First-principles data

rVV10 run on monoclinic C₆H₆N₂O₄S (#9), at 4.5 GPa finished: mean atomic volume = 9 Å³/atom [experimental value: C6H6N2O4S (Cc) at ambient pressure: volume 10.65 Å³/atom (291 K, diffraction)]
DFT (r2SCAN) run on triclinic La₃Y₃PSb₅ (#1) finished: mean atomic volume = 31 Å³/atom
DFT (r2SCAN) run on trigonal BaCa₂MgSi₂O₈ (#164) finished: mean atomic volume = 12 Å³/atom [experimental value: BaCa2MgSi2O8 (P-3): volume 12.38 Å³/atom (diffraction)]
DFT (PBEsol) run on monoclinic Co₄Al₂Si₃Ge (#8), at 10 GPa finished: mean atomic volume = 12 Å³/atom
DFT (LDA) run on rhombohedral RbPtF₆ (#166) finished: mean atomic volume = 14 Å³/atom
r2SCAN+D3(BJ)-ATM run on monoclinic C₆H₆N₂OS₂ (#4) finished: mean atomic volume = 11 Å³/atom [experimental value: volume 11.79 Å³/atom (203 K, diffraction)]
hybrid DFT (HSE06) run on Mg2TaN3 (C2/c) finished: mean atomic volume = 12 Å³/atom
DFT (r2SCAN) run on PbGe3O8 (C2/m), -1.6% uniaxial strain along [010] finished: mean atomic volume = 10 Å³/atom